First-principles data

monoclinic F2OSn2 [C2/m, monoclinic] by r²SCAN+rVV10 -> pressure shift rate of the highest-frequency vibrational mode 8.8 cm-1/GPa, Grüneisen parameter of the highest-frequency mode 0.33, min. Grüneisen γ (modes ≥ 50 cm-1) -0.7, modulus of volume elasticity 24 GPa
orthorhombic C4TaZr3 [Cmmm, orthorhombic] by DFT-r2SCAN -> pressure shift rate of the highest-frequency vibrational mode 3.0 cm-1/GPa, Grüneisen parameter of the highest-frequency mode 1.09, min. Grüneisen γ (modes ≥ 50 cm-1) 1.09, modulus of volume elasticity 257 GPa
CrB4 [Immm] by DFT-r2SCAN -> pressure shift rate of the highest-frequency vibrational mode 4.5 cm-1/GPa, Grüneisen parameter of the highest-frequency mode 1.30, min. Grüneisen γ (modes ≥ 50 cm-1) 0.47, modulus of volume elasticity 279 GPa; vs experiment: CrB4 (Pnnm): bulk modulus = 230 GPa (powder, high-pressure X-ray diffraction)
tetragonal GeS2 [I-42d, tetragonal] by DFT-r2SCAN -> pressure shift rate of the highest-frequency vibrational mode 6.3 cm-1/GPa, Grüneisen parameter of the highest-frequency mode 0.34, min. Grüneisen γ (modes ≥ 50 cm-1) 0.0, modulus of volume elasticity 22 GPa; vs experiment: GeS2 (amorphous): bulk modulus = 13.5 GPa
orthorhombic Ga9Pt2Y3 [Immm, orthorhombic] by DFT-r2SCAN -> pressure shift rate of the highest-frequency vibrational mode 4.3 cm-1/GPa, Grüneisen parameter of the highest-frequency mode 1.71, min. Grüneisen γ (modes ≥ 50 cm-1) 0.6, modulus of volume elasticity 97 GPa
BiIn2S4 [P4/nnc] by r²SCAN+rVV10 -> pressure shift rate of the highest-frequency vibrational mode 5.4 cm-1/GPa, Grüneisen parameter of the highest-frequency mode 0.33, min. Grüneisen γ (modes ≥ 50 cm-1) -0.2, modulus of volume elasticity 22 GPa
Cu2HgSiSe4 [Pmn21] by DFT-r2SCAN -> pressure shift rate of the highest-frequency vibrational mode 6.8 cm-1/GPa, Grüneisen parameter of the highest-frequency mode 1.08, min. Grüneisen γ (modes ≥ 50 cm-1) 0.0, modulus of volume elasticity 65 GPa
Heusler Ni2MnSn [Fm-3m] by DFT-r2SCAN -> pressure shift rate of the highest-frequency vibrational mode 3.1 cm-1/GPa, Grüneisen parameter of the highest-frequency mode 2.15, min. Grüneisen γ (modes ≥ 50 cm-1) 1.94, modulus of volume elasticity 152 GPa
rhombohedral GaTe [R3m, rhombohedral] by r²SCAN+rVV10 -> pressure shift rate of the highest-frequency vibrational mode 5.5 cm-1/GPa, Grüneisen parameter of the highest-frequency mode 0.43, min. Grüneisen γ (modes ≥ 50 cm-1) 0.27, modulus of volume elasticity 22 GPa; vs experiment: GaTe (C2/m): bulk modulus = 30 GPa (lattice constants under pressure)
Ti5Ge3 [P63/mcm] by DFT-r2SCAN -> pressure shift rate of the highest-frequency vibrational mode 4.4 cm-1/GPa, Grüneisen parameter of the highest-frequency mode 1.61, min. Grüneisen γ (modes ≥ 50 cm-1) 0.6, modulus of volume elasticity 139 GPa
orthorhombic ErGa2Ni [Cmcm, orthorhombic] by DFT-r2SCAN -> pressure shift rate of the highest-frequency vibrational mode 3.5 cm-1/GPa, Grüneisen parameter of the highest-frequency mode 1.56, min. Grüneisen γ (modes ≥ 50 cm-1) 1.15, modulus of volume elasticity 104 GPa
NbRhSi [Pnma] by DFT-r2SCAN -> pressure shift rate of the highest-frequency vibrational mode 3.0 cm-1/GPa, Grüneisen parameter of the highest-frequency mode 1.72, min. Grüneisen γ (modes ≥ 50 cm-1) 1.5, modulus of volume elasticity 238 GPa